With WC, we obtain for ordered PtGe₀.₅Si₀.₅ (space group Pmn2₁, No. 31) a density of states within about 0.2 eV of the Fermi level of 0.251 states/eV per atom.
With DFT (LDA), we obtain for SrNi₂As₂ (space group I4/mmm, No. 139) ((001) in-plane biaxial strain of +1%) a computed band gap of 0.00 eV. Experimentally, unstrained SrNi2As2 (I4/mmm) has a band gap of 0 eV (a metal, no gap).
With DFT-PBEsol, we obtain for ordered HfSn₀.₅Si₀.₅O₄ (space group I4̄m2, No. 119) a shear modulus (Hill average) of 68.29 GPa, a Young's modulus (Hill average) of 184.7 GPa, an elastic constant C11 of 329.4 GPa, an elastic constant C13 of 143.1 GPa and an elastic constant C33 of 439.6 GPa.
With DFT-PBEsol, we obtain for CsGeCl₃ (space group R3m, No. 160) (remark: doubtful) a static dielectric constant of 20.4.
With DFT-PBEsol, we obtain for Ti3WIrCu5 (space group Amm2) (at 6 GPa) a density of states within about 0.2 eV of the Fermi level of 0.665 states/eV per atom.
Calculations on BaFe₂Cr₂O₈ (space group R3̄, No. 148) with PBE+U yield a lattice constant a of 5.114 Å and a lattice constant c of 23.12 Å.
Calculations on YAl₃B₂N₆ (space group Cm, No. 8) with DFT (LDA) yield a volume of 10.3 Å³/atom.
With MACE-MPA-0 (machine-learned potential), we obtain for GeZn3O4 (space group P4/mmm) an elastic constant C44 of 39.08 GPa.
With DFT (LDA), we obtain for HfCo₂ (space group Fd3̄m, No. 227) (pressurized to 9 GPa) a lattice constant a of 6.619 Å, a density of 13.58 g/cm³, a mean distance to the nearest neighbour of 2.475 Å, a shortest distance from Hf to its first shell of neighbours of 2.744 Å, a longest distance from Hf to its first shell of neighbours of 2.866 Å and a change in volume of -3.464 %. As measured, HfCo2 (MgCu2 type, Fd-3m) at ambient pressure has a = 6.908 Å.
Calculations on HfTa2TiO8 (space group Pm) (at 8 GPa) with DFT-r2SCAN yield a density of states within about 0.4 eV of the Fermi level of 0.346 states/eV per atom, a spin polarisation near the Fermi level of 38.78 % and a largest spin moment on one atom of 0.594 μB.
Calculations on ordered Al₀.₂₅Ga₀.₇₅P (space group P4̄3m, No. 215) ((001) in-plane biaxial strain of -2.4%) with WC yield a hole mass (harmonic mean over directions) of 0.247 m_e.
Calculations on gaspéite (NiCO₃) (non-spin-polarized) with DFT-r2SCAN (remark: doubtful: it includes the strain energy of another functional's geometry) yield an energy relative to the ferromagnetic start of 1571 meV per Ni atom.
With LAK, we obtain for wurtzite CdO a volume of 17.1 Å³/atom. In the lab, CdO (Fm-3m) shows a volume of 12.94 Å³/atom (diffraction).
With DFT-PBEsol, we obtain for B2 ScPt (space group Pm-3m) a volume of 17.3 Å³/atom. As measured, ScPt (Pm-3m) has a volume of 17.45 Å³/atom (diffraction).
With DFT-PBEsol, we obtain for Ti₂CN (space group P4/mmm, No. 123) (-1% [100] uniaxial strain) a computed band gap of 0.00 eV.
With DFT-PBE, we obtain for LiFe₆Si₄ (space group R3̄m, No. 166) a lattice constant a of 4.875 Å and a lattice constant c of 19.07 Å.